DFT results

| compound | space group | system | functional | remark | calculated band-gap energy [eV] | observed |
|---|---|---|---|---|---|---|
| CrFePt6 | P4/mmm | +1.6% biaxial strain in the (110) plane, other dimensions held | PBEsol+DMFT | - | 0.0 | - |
| C$_6$H$_8$B$_2$O$_4$ | P$\bar{1}$, triclinic | -1.2% biaxial strain parallel to (010) | GW (G₀W₀@r²SCAN) | - | 5.8 | - |
| HCdOF | Pmn21 | - | SCAN | - | 2.4 | - |
| mercury chromite | I4$_1$/amd, tetragonal | - | GW (G₀W₀@r²SCAN) | - | 1.8 | - |
| Nb$_2$Cu$_3$Ir | P6$_3$/mmc, hexagonal | - | DFT-PBEsol | - | 0.0 | - |
| C7H5NO5 | P-1 | +0.75% biaxial strain in the (001) plane | DFT (LDA) | - | 2.6 | - |
| NaBa$_2$O$_6$I | Fm$\bar{3}$m, cubic | - | PBE0@PBE | - | 5.0 | - |
| Nb$_2$CrMn$_3$Ni$_6$ | C2/m, monoclinic | in the Nb$_2$CrMn$_3$Ru$_6$ lattice | hybrid DFT (HSE06) | - | 0.0 | - |
| Y$_3$MnAl$_3$SiGe | P$\bar{6}$, hexagonal | FM spin arrangement | hybrid DFT (HSE06) | - | 0.0 | - |
| Pb2Zn2S3Te | Amm2 | at 2 GPa | SCAN0 | - | 1.5 | - |
| Ag$_2$HfSO$_6$ | Fm$\bar{3}$m, cubic | under 2.5 GPa | DFT-PBEsol | - | 1.9 | - |
| Ti2NbSiGe5 | C2 | - | hybrid DFT (HSE06) | - | 0.0 | - |
| V$_3$Se$_2$Te$_4$ | P3m1, trigonal | - | PBEsol+DMFT | - | 0.0 | - |
| ScB3N4 | P-43m | P-43m order | DFT (LDA) | - | 2.8 | - |
| Sn$_3$Zn$_2$Te$_5$ | R$\bar{3}$m, rhombohedral | under 6 GPa | hybrid DFT (HSE06) | - | 0.0 | - |
| Mg2Ti2Ir2InAl | P-4m2 | +0.5% biaxial strain in the (001) plane | GW (G₀W₀@PBEsol) | - | 1.1 | - |
| W$_2$CoRh | P1, triclinic | P1-ordered, unlike-pair fraction 67% | vdW-DF3-opt1 | - | 0.0 | - |
| Pt$_2$Al$_3$ | P$\bar{3}$m1, trigonal | +2.4% strain applied along the [0001] axis | hybrid DFT (HSE06) | - | 0.0 | - |
| Pd$_2$CuSn$_4$ | R$\bar{3}$m, rhombohedral | +2% biaxial strain parallel to (11$\bar{2}$0) | hybrid DFT (HSE06) | - | 0.0 | - |
| CsInBiH | P3m1 | - | rev-vdW-DF2 | doubtful: the gap is so narrow that the bands may be crossed or inverted | 0.0 | - |
| Mo$_2$As$_3$ | C2/m, monoclinic | +1.6% biaxial strain parallel to (001) | DFT (LDA) | - | 0.0 | - |
| C28H18N2O2 | P21/c | at 1.5 GPa | HSE06+D3(BJ) | - | 0.9 | C28H18N2O2 (P21/c): optical gap 1.7 eV (film, UV-vis absorption edge) |
| YScAl4N6 | Pm | - | GLLB-SC | - | 3.0 | - |
| PbSnTe$_2$ | Amm2, orthorhombic | - | HSE06@PBE | - | 0.5 | - |
| 21H-silicon carbide | - | +3% biaxial strain parallel to (0001) | r²SCAN-L | - | 1.8 | unstrained SiC (2H, P63mc): band gap 3.3 eV (298 K, indirect, approximate) |
| BaNb7O9 | P4/mmm | - | DFT-PBEsol | - | 0.0 | - |
| H$_4$MnAs$_3$NS$_6$ | R3, rhombohedral | biaxially strained by +2.25% in the (0001) plane, cell otherwise fixed | DFT (r2SCAN) | - | 2.0 | unstrained H4MnAs3NS6 (R3): band gap 2.08 eV (optical absorption edge) |
| Heusler FeCo$_2$Ge | - | +2% biaxial strain parallel to (001) | DFT (r2SCAN) | - | 0.0 | - |
| InB$_4$AsPSb$_3$ | P1, triclinic | - | MGGAC | - | 0.0 | - |
| Mg2Al2Se5 | P-3m1 | +1.5% shear strain between [1-100] and [0001] | rev-vdW-DF2 | - | 1.1 | - |
| YCuP$_2$Te$_6$ | P$\bar{3}$1c, trigonal | - | r²SCAN+D3(BJ) | - | 0.4 | - |
| Cu2ZnTiS2Se2 | Fmm2 | - | PBEsol+DMFT | - | 0.4 | - |